Simulation summary

Compound & Symmetry & Case & Method & Remark & Result & experimental value \\
\hline
Al1 Bi1 Pd6 & P4/mmm & -1% uniaxial strain parallel to [001] & GGA-PBEsol & - & lattice constant a 3.982 Å; lattice constant c 7.807 Å; density 11.73 g/cm³; mean distance to the nearest neighbour 2.728 Å; shortest distance from Bi to its first shell of neighbours 2.816 Å; longest distance from Bi to its first shell of neighbours 2.879 Å & - \\
KNaH$_{2}$S$_{2}$ & No. 6 & (001) in-plane biaxial strain of -1.5% & GGA-PBE & doubtful & lattice constant a 4.163 Å & - \\
MnFeSSe & - & free-standing 2D crystal & GGA-PBEsol & doubtful & lattice constant a 3.541 Å; lattice constant b 3.753 Å; mean distance to the nearest neighbour 2.230 Å; height between the outermost atoms 2.698 Å & - \\
MgFe$_{4}$As$_{10}$ & No. 160 & - & GGA-PBE & - & lattice constant a 7.395 Å; lattice constant c 19.40 Å & - \\
ordered W$_{0.5}$Mo$_{0.5}$O$_{3}$ & No. 35 & +1.5% uniaxial strain parallel to [010] & GGA-PBE & - & lattice constant a 10.80 Å; lattice constant b 10.99 Å; lattice constant c 3.902 Å; density 5.389 g/cm³; shortest distance from Mo to its first shell of neighbours 1.745 Å; mean transverse strain -0.554 % & - \\
In3GaTe4 & I422 & -3% biaxial strain in the (110) plane & r²SCAN & - & lattice constant a 8.427 Å; lattice constant c 6.971 Å; density 6.210 g/cm³; mean distance to the nearest neighbour 2.980 Å; shortest distance from Te to its first shell of neighbours 2.806 Å; longest distance from Te to its first shell of neighbours 2.824 Å & - \\
NiAu$_{2}$O$_{4}$ & No. 88 & (001) in-plane biaxial strain of +0.5% & GGA-PBE & - & lattice constant a 5.578 Å; lattice constant c 11.08 Å; density 9.949 g/cm³; mean distance to the nearest neighbour 1.937 Å; shortest distance from O to its first shell of neighbours 1.885 Å; longest distance from O to its first shell of neighbours 2.079 Å & - \\
SnPtSe$_{4}$ & - & free-standing 2D crystal & GGA-PBE & - & lattice constant a 3.809 Å; lattice constant b 6.581 Å; mean distance to the nearest neighbour 2.570 Å; height between the outermost atoms 3.018 Å & - \\
WMo$_{3}$S$_{5}$Se$_{3}$ & No. 8 & (100) in-plane biaxial strain of -1.5% & PBE+D3(BJ) & - & lattice constant a 25.42 Å; lattice constant b 3.150 Å; lattice constant c 5.452 Å; density 6.766 g/cm³; mean distance to the nearest neighbour 2.423 Å; shortest distance from S to its first shell of neighbours 2.388 Å & - \\
WMoS2Se2 & P-6m2 & -3% biaxial strain in the (0001) plane & PBE+D3(BJ) & - & lattice constant a 3.117 Å; lattice constant c 12.55 Å; density 7.889 g/cm³; mean distance to the nearest neighbour 2.452 Å; shortest distance from W to its first shell of neighbours 2.511 Å; longest distance from W to its first shell of neighbours 2.511 Å & - \\
Fe$_{3}$Co$_{3}$Pb$_{2}$C$_{2}$ & No. 47 & - & GGA-PBEsol & - & lattice constant a 3.847 Å; lattice constant b 3.863 Å; lattice constant c 7.732 Å; density 11.31 g/cm³; mean distance to the nearest neighbour 2.087 Å; shortest distance from Fe to its first shell of neighbours 1.923 Å & - \\
TiSnS$_{4}$ & No. 156 & (0001) in-plane biaxial strain of +1% & PBE+D3(BJ) & - & lattice constant a 3.565 Å; lattice constant c 11.41 Å; density 3.898 g/cm³; mean distance to the nearest neighbour 2.505 Å; shortest distance from Sn to its first shell of neighbours 2.554 Å; longest distance from Sn to its first shell of neighbours 2.556 Å & - \\
NiAs-type CrSb & No. 194 & AFM, alternating (0001) planes & GGA-PBEsol & - & lattice constant a 4.121 Å; lattice constant c 5.221 Å; density 7.516 g/cm³; mean distance to the nearest neighbour 2.662 Å & CrSb (NiAs type, P63/mmc): a = 4.108, c = 5.44 Å; CrSb (P63/mmc): density = 7.11 g/cm³ \\
GeC$_{5}$Si$_{2}$ & No. 8 & +2% uniaxial strain parallel to [100] & r²SCAN & - & lattice constant a 10.06 Å; lattice constant b 2.988 Å; lattice constant c 5.210 Å; density 4.063 g/cm³; mean distance to the nearest neighbour 1.752 Å; shortest distance from C to its first shell of neighbours 1.586 Å & - \\
rock-salt SiC & No. 225 & - & GGA-PBE & - & lattice constant a 4.057 Å; density 3.988 g/cm³; mean distance to the nearest neighbour 2.029 Å; shortest distance from Si to its first shell of neighbours 2.029 Å; longest distance from Si to its first shell of neighbours 2.029 Å & SiC (phase not stated): density = 3.22 g/cm³ (true density) \\
RuCoNi$_{2}$Si$_{8}$ & No. 10 & (001) in-plane biaxial strain of -2% & DFT-LDA & - & lattice constant a 6.504 Å; lattice constant b 3.697 Å; lattice constant c 6.731 Å; density 5.462 g/cm³; mean distance to the nearest neighbour 2.282 Å; shortest distance from Si to its first shell of neighbours 2.258 Å & - \\
TaInS$_{2}$ & No. 187 & +1.5% uniaxial strain parallel to [1$\bar{1}$00] & GGA-PBEsol & - & lattice constant a 3.308 Å; lattice constant c 8.693 Å; density 7.322 g/cm³; mean distance to the nearest neighbour 2.537 Å; shortest distance from In to its first shell of neighbours 2.793 Å; longest distance from In to its first shell of neighbours 2.793 Å & - \\
Li2BiNbO6 & R3 & -1% biaxial strain in the (0001) plane & GGA-PBEsol & - & lattice constant a 5.169 Å; lattice constant c 14.10 Å; density 6.285 g/cm³; mean distance to the nearest neighbour 1.959 Å; shortest distance from Nb to its first shell of neighbours 1.924 Å; longest distance from Nb to its first shell of neighbours 2.043 Å & - \\
FeGaO$_{3}$ & No. 155 & at 4 GPa & GGA-PBEsol & - & lattice constant a 4.970 Å; lattice constant c 13.44 Å; density 6.013 g/cm³; mean distance to the nearest neighbour 1.905 Å; mean distance from the Ga site to its 6 nearest neighbours 1.997 Å & FeGaO3 (phase not stated) at ambient pressure: density = 5.53 g/cm³ (Ga(2-x)Fe(x)O3 with x about 1, orthorhombic) \\
NaLaZr$_{2}$O$_{6}$ & No. 121 & - & GGA-PBE & - & lattice constant a 5.726 Å; lattice constant c 8.368 Å; density 5.330 g/cm³; mean distance to the nearest neighbour 2.190 Å; shortest distance from Na to its first shell of neighbours 2.681 Å; longest distance from Na to its first shell of neighbours 2.863 Å & - \\
SrBaZr$_{2}$O$_{6}$ & No. 123 & - & GGA-PBEsol & - & lattice constant a 4.162 Å; lattice constant c 8.322 Å; density 5.798 g/cm³; mean distance to the nearest neighbour 2.244 Å; shortest distance from Sr to its first shell of neighbours 2.903 Å; longest distance from Sr to its first shell of neighbours 2.943 Å & - \\
ordered Hf$_{0.5}$Ti$_{0.5}$I$_{4}$ & No. 3 & - & PBE+D3(BJ) & - & lattice constant a 6.898 Å; lattice constant b 8.240 Å; lattice constant c 7.058 Å; density 5.408 g/cm³; mean distance to the nearest neighbour 2.713 Å; β of the conventional cell 108.1 ° & - \\
LaRhGe$_{3}$ & No. 107 & - & r²SCAN & - & lattice constant a 4.437 Å; lattice constant c 10.08 Å; density 7.698 g/cm³; mean distance to the nearest neighbour 2.590 Å; shortest distance from La to its first shell of neighbours 3.237 Å; longest distance from La to its first shell of neighbours 3.526 Å & a = 4.42, c = 10.046 Å (300 K, neutron powder diffraction) \\
ordered Ge$_{0.25}$Si$_{0.75}$ & No. 8 & - & GGA-PBEsol & - & lattice constant a 20.16 Å; lattice constant b 3.880 Å; lattice constant c 6.719 Å; density 3.154 g/cm³; mean distance to the nearest neighbour 2.365 Å; β of the conventional cell 109.5 ° & - \\
ordered Ta$_{1.5}$Nb$_{1.5}$Br$_{8}$ & No. 8 & - & PBE+D3(BJ) & - & lattice constant a 12.20 Å; lattice constant b 7.044 Å; lattice constant c 13.52 Å; density 6.294 g/cm³; mean distance to the nearest neighbour 2.616 Å; β of the conventional cell 107.5 ° & - \\
FeGeSi & No. 69 & (001) in-plane biaxial strain of +3% & GGA-PBEsol & - & lattice constant a 4.931 Å; lattice constant b 8.234 Å; lattice constant c 7.945 Å; density 6.448 g/cm³; mean distance to the nearest neighbour 2.476 Å; shortest distance from Ge to its first shell of neighbours 2.466 Å & - \\
GdCdO$_{2}$Br & No. 11 & - & PBE+U & - & lattice constant a 6.614 Å; lattice constant b 4.233 Å; lattice constant c 8.087 Å; β of the conventional cell 90.50 ° & - \\
PbGeO$_{2}$ & No. 8 & at 1 GPa & rev-vdW-DF2 & - & lattice constant a 4.938 Å; lattice constant b 4.825 Å; lattice constant c 11.37 Å; density 7.652 g/cm³; mean distance to the nearest neighbour 2.002 Å; shortest distance from Ge to its first shell of neighbours 1.905 Å & - \\
Ba$_{2}$NbSnO$_{6}$ & No. 123 & (001) in-plane biaxial strain of -1.5% & GGA-PBEsol & - & lattice constant a 4.086 Å; density 6.924 g/cm³; mean distance to the nearest neighbour 2.203 Å; shortest distance from O to its first shell of neighbours 2.012 Å & - \\
Er$_{2}$CoS$_{4}$ & No. 227 & - & GGA-PBE & - & lattice constant a 10.85 Å & - \\
KLaTi$_{2}$O$_{6}$ & No. 38 & +1% uniaxial strain parallel to [100] & GGA-PBEsol & - & lattice constant a 7.882 Å; lattice constant b 5.480 Å; lattice constant c 5.480 Å; density 5.187 g/cm³; mean distance to the nearest neighbour 2.090 Å; shortest distance from K to its first shell of neighbours 2.734 Å & - \\
Gd$_{2}$Cr$_{3}$Mn$_{9}$As$_{7}$ & No. 174 & - & PBE+U & - & lattice constant a 9.923 Å; lattice constant c 3.677 Å & - \\